Simulation summary

B2NP (space group #26) by PBEsol → cell volume per atom 9 Å³ per atom
Al3P2Sb (space group #44) by PBEsol → crystallographic density Dx 3.178 g/cm^3, average distance from each atom to its closest neighbor 2.414 Å, a 4.026 Å, unit-cell edge length b 12.07 Å, c-axis length 5.689 Å, mean distance d_avg of the 4 nearest atoms from the Sb site 2.630 Å
Ag (space group Fm-3m) by EAM (force field) → bulk modulus B 104 GPa; vs observed: bulk modulus 100.7 GPa (fcc)
wurtzite MgSe (space group P63mc) by LDA → calculated bandgap energy 2.5 eV; vs observed: MgSe (zinc blende, F-43m): band gap 4.05 eV (300 K)
NbWMo2 (space group #225) by r2SCAN → density of states within about 0.2 eV of the Fermi energy 0.461 states/eV per atom, mean magnitude of the group velocity on the Fermi surface 7.541 10⁵ m/s, Voigt–Reuss–Hill shear modulus 116.6 GPa, aggregate Young's modulus Y (VRH) 304.6 GPa, C11 474.1 GPa, C12 154.8 GPa
SrCa (space group P4/mmm) by PBE (remark: doubtful: the average over energy may be far from the value at the Fermi level itself, and can even change the other way) → density of states within about 0.4 eV of the Fermi energy 1.250 states/eV per atom
sphalerite (zinc sulfide) by PBEsol → cell volume per atom 19 Å³ per atom; vs observed: volume 19.78 Å³/atom (diffraction)
In2AlP3 (space group Imm2) by revTPSS → mh* (harmonic average over directions) 0.247 m_0